| crystal | space group | case | method | result | measured |
|---|---|---|---|---|---|
| Au3 K3 Sb2 | R3̄m, No. 166 | under uniaxial strain of -0.75% in the [0001] direction | DFT-PBE | unit-cell parameter a 6.398 Å; length of lattice vector c 21.57 Å; mass density 6.201 g/cm³; ⟨d_NN⟩ 3.059 Å; minimum first-shell coordination distance d_min of Au 2.693 Å; largest Au–ligand distance in the first coordination shell 2.693 Å | unstrained Au3 K3 Sb2 (R-3m): a = 6.198, c = 21.52 Å (diffraction) |
| Bi1 O4 P1 | Cmcm, No. 63 | at 3 GPa | DFT-PBEsol | unit-cell parameter a 6.934 Å; b lattice parameter 6.279 Å; length of lattice vector c 7.106 Å; mass density 6.526 g/cm³; ⟨d_NN⟩ 1.683 Å; minimum first-shell coordination distance d_min of P 1.542 Å | Bi1 O4 P1 (P21/m) at ambient pressure: density = 6.323 g/cm³ |
| Mo1 N2 Nb1 | P6̄m2, No. 187 | under uniaxial strain of +1.6% in the [0001] direction | DFT-PBE | unit-cell parameter a 2.945 Å; length of lattice vector c 5.590 Å; mass density 8.575 g/cm³; ⟨d_NN⟩ 2.192 Å; minimum first-shell coordination distance d_min of Mo 2.182 Å; largest Mo–ligand distance in the first coordination shell 2.182 Å | - |
| Co3 Pd1 | P3̄m1, No. 164 | under uniaxial strain of +1.5% in the [0001] direction | DFT-PBEsol | unit-cell parameter a 2.551 Å; length of lattice vector c 33.17 Å; mass density 10.06 g/cm³; ⟨d_NN⟩ 2.480 Å; minimum first-shell coordination distance d_min of Co 2.427 Å; largest Co–ligand distance in the first coordination shell 2.646 Å | - |
| Cr1 Li4 O6 Ti1 | C2, No. 5 | - | PBE+U | unit-cell parameter a 5.092 Å; b lattice parameter 8.701 Å; length of lattice vector c 5.132 Å; ∠(a, c) of the conventional cell 110.3 deg | - |
| Tl-2201 (Tl₂Ba₂CuO₆) | I4/mmm, No. 139 | - | DFT-PBE | unit-cell parameter a 3.904 Å; length of lattice vector c 23.80 Å; mass density 7.719 g/cm³; ⟨d_NN⟩ 2.144 Å; minimum first-shell coordination distance d_min of O 1.952 Å; largest O–ligand distance in the first coordination shell 2.072 Å | a = 3.87, c = 23.24 Å (single crystal, single-crystal X-ray diffraction), density = 8.06 g/cm³ |
| PtSeTe | P3m1 | - | PBE+D3(BJ) | unit-cell parameter a 3.926 Å; length of lattice vector c 4.895 Å; mass density 10.21 g/cm³; ⟨d_NN⟩ 2.611 Å | - |
| Ba1 K1 Nb1 O6 Zr1 | F4̄3m, No. 216 | - | DFT-PBEsol | unit-cell parameter a 8.182 Å; mass density 5.537 g/cm³; ⟨d_NN⟩ 2.184 Å; minimum first-shell coordination distance d_min of Ba 2.893 Å; largest Ba–ligand distance in the first coordination shell 2.893 Å | - |
| Pd1 Pt3 Zn4 | Pmm2, No. 25 | +0.75% equibiaxial strain in (001) | DFT-PBEsol | unit-cell parameter a 3.849 Å; b lattice parameter 3.979 Å; length of lattice vector c 7.409 Å; mass density 13.95 g/cm³; ⟨d_NN⟩ 2.612 Å; minimum first-shell coordination distance d_min of Pd 2.595 Å | - |
| Au1 In4 | C2/m, No. 12 | -1% equibiaxial strain in (100) | DFT-PBEsol | unit-cell parameter a 6.232 Å; b lattice parameter 3.517 Å; length of lattice vector c 10.96 Å; mass density 9.234 g/cm³; ⟨d_NN⟩ 2.906 Å; minimum first-shell coordination distance d_min of Au 2.790 Å | - |
| BaSrHf2O6 | P4/mmm | P4/mmm order with 33% unlike pairs | DFT-PBE | unit-cell parameter a 4.166 Å; length of lattice vector c 8.331 Å; mass density 7.787 g/cm³; ⟨d_NN⟩ 2.247 Å | - |
| Ge7 Si1 | Amm2, No. 38 | - | DFT-PBE | unit-cell parameter a 4.049 Å; b lattice parameter 8.088 Å; length of lattice vector c 11.41 Å; mass density 4.770 g/cm³; ⟨d_NN⟩ 2.459 Å; minimum first-shell coordination distance d_min of Ge 2.440 Å | - |
| tetragonal BaTiO₃ | - | - | DFT-PBE | unit-cell parameter a 3.996 Å; length of lattice vector c 4.227 Å; mass density 5.736 g/cm³; ⟨d_NN⟩ 2.093 Å; minimum first-shell coordination distance d_min of Ti 1.815 Å; largest Ti–ligand distance in the first coordination shell 2.009 Å | a = 3.994, c = 4.038 Å (tetragonal, phase stable 263-397 K), density = 6.02 g/cm³ (300 K) |
| La1 O3 Y1 | P3m1, No. 156 | - | DFT-PBEsol | unit-cell parameter a 3.779 Å; length of lattice vector c 5.912 Å; mass density 6.263 g/cm³; ⟨d_NN⟩ 2.308 Å; minimum first-shell coordination distance d_min of La 2.323 Å; largest La–ligand distance in the first coordination shell 2.582 Å | - |
| HgZnSSe | P3m1 | +0.8% biaxial strain in the (0001) plane | DFT-PBEsol | unit-cell parameter a 4.076 Å; length of lattice vector c 13.41 Å; mass density 6.487 g/cm³; ⟨d_NN⟩ 2.454 Å; minimum first-shell coordination distance d_min of Hg 2.518 Å; largest Hg–ligand distance in the first coordination shell 2.629 Å | - |
| S4 Ta1 W1 | P6̄m2, No. 187 | -0.5% equibiaxial strain in (0001) | PBE+D3(BJ) | unit-cell parameter a 3.210 Å; length of lattice vector c 12.04 Å; mass density 7.616 g/cm³; ⟨d_NN⟩ 2.432 Å; minimum first-shell coordination distance d_min of S 2.418 Å; largest S–ligand distance in the first coordination shell 2.446 Å | - |
| Cd1 O6 Sn2 Zn1 | R3, No. 146 | under uniaxial strain of +3.6% in the [0001] direction | DFT-PBE | unit-cell parameter a 5.439 Å; length of lattice vector c 15.21 Å; mass density 6.535 g/cm³; ⟨d_NN⟩ 2.080 Å; minimum first-shell coordination distance d_min of Zn 2.056 Å; largest Zn–ligand distance in the first coordination shell 2.056 Å | - |
| Pb3 S1 Se2 | Immm, No. 71 | - | DFT-PBE | unit-cell parameter a 4.344 Å; b lattice parameter 6.156 Å; length of lattice vector c 13.04 Å; mass density 7.728 g/cm³; ⟨d_NN⟩ 3.047 Å | - |
| O3-KCrS₂ | - | - | DFT-PBEsol | unit-cell parameter a 3.609 Å; length of lattice vector c 20.88 Å; mass density 3.283 g/cm³; ⟨d_NN⟩ 2.580 Å | a = 3.62, c = 21.16 Å (NaHF2 type, hexagonal axes) |
| ZrGe3O8 | C2/m | at 6 GPa | DFT (LDA) | unit-cell parameter a 8.811 Å; b lattice parameter 5.961 Å; length of lattice vector c 4.465 Å; mass density 6.193 g/cm³; ⟨d_NN⟩ 1.880 Å; mean bond length between the Ge site and its 6 nearest neighbours 1.887 Å | - |
| Nb3 O8 Ti1 | Cmmm, No. 65 | - | DFT-PBE | unit-cell parameter a 6.818 Å; b lattice parameter 6.908 Å; length of lattice vector c 5.947 Å; mass density 5.390 g/cm³; ⟨d_NN⟩ 2.011 Å; minimum first-shell coordination distance d_min of Ti 1.964 Å | - |
| Li2InFeO4 | F222 | - | DFT-PBE | unit-cell parameter a 5.989 Å; b lattice parameter 5.991 Å; length of lattice vector c 9.236 Å; mass density 4.982 g/cm³; ⟨d_NN⟩ 2.086 Å | - |
| Bi2 K1 Li1 O6 | R32, No. 155 | under uniaxial strain of -3% in the [11̄00] direction | DFT-PBEsol | unit-cell parameter a 5.627 Å; length of lattice vector c 14.41 Å; mass density 6.933 g/cm³; ⟨d_NN⟩ 2.127 Å; minimum first-shell coordination distance d_min of Bi 2.073 Å; largest Bi–ligand distance in the first coordination shell 2.156 Å | - |
| Ni16 Si7 W6 | Fm3̄m, No. 225 | - | DFT-PBE | unit-cell parameter a 11.12 Å | - |
| GdVB4 | Pbam | - | PBE+U | unit-cell parameter a 6.039 Å; b lattice parameter 11.70 Å; length of lattice vector c 3.482 Å | - |
| Al2 In4 P3 Sb3 | Cm, No. 8 | under uniaxial strain of +2.4% in the [100] direction | DFT-r2SCAN | unit-cell parameter a 16.23 Å; b lattice parameter 4.263 Å; length of lattice vector c 10.25 Å; mass density 4.733 g/cm³; ⟨d_NN⟩ 2.580 Å; minimum first-shell coordination distance d_min of P 2.476 Å | - |
| Cr1 Se2 V1 | C2/m, No. 12 | under uniaxial strain of +1.2% in the [010] direction | DFT-PBE | unit-cell parameter a 6.221 Å; b lattice parameter 3.913 Å; length of lattice vector c 5.977 Å; mass density 5.958 g/cm³; ⟨d_NN⟩ 2.573 Å; minimum first-shell coordination distance d_min of Cr 2.559 Å | - |
| Mo2 Re1 S8 W1 | P3m1, No. 156 | -0.5% equibiaxial strain in (0001) | PBE+D3(BJ) | unit-cell parameter a 3.133 Å; length of lattice vector c 24.07 Å; mass density 6.641 g/cm³; ⟨d_NN⟩ 2.398 Å; minimum first-shell coordination distance d_min of W 2.404 Å; largest W–ligand distance in the first coordination shell 2.405 Å | - |
| As1 Cd2 I1 | R3̄m, No. 166 | - | DFT-PBE | unit-cell parameter a 4.236 Å; length of lattice vector c 21.55 Å; mass density 6.346 g/cm³; ⟨d_NN⟩ 2.929 Å | - |
| Nb2 W3 | Fmmm, No. 69 | +1.5% equibiaxial strain in (001) | DFT-PBEsol | unit-cell parameter a 3.238 Å; b lattice parameter 4.570 Å; length of lattice vector c 22.34 Å; mass density 14.81 g/cm³; ⟨d_NN⟩ 2.741 Å; minimum first-shell coordination distance d_min of W 2.694 Å | - |
| Cr6 Dy1 In2 Sn4 | Cmmm, No. 65 | - | DFT-PBE | unit-cell parameter a 5.698 Å; b lattice parameter 9.424 Å; length of lattice vector c 9.290 Å | - |
| GeZrO4 | Cmmm | -1% uniaxial strain along [010] | DFT-PBEsol | unit-cell parameter a 6.531 Å; b lattice parameter 6.612 Å; length of lattice vector c 3.068 Å; mass density 5.712 g/cm³; ⟨d_NN⟩ 1.940 Å; minimum first-shell coordination distance d_min of Ge 1.888 Å | - |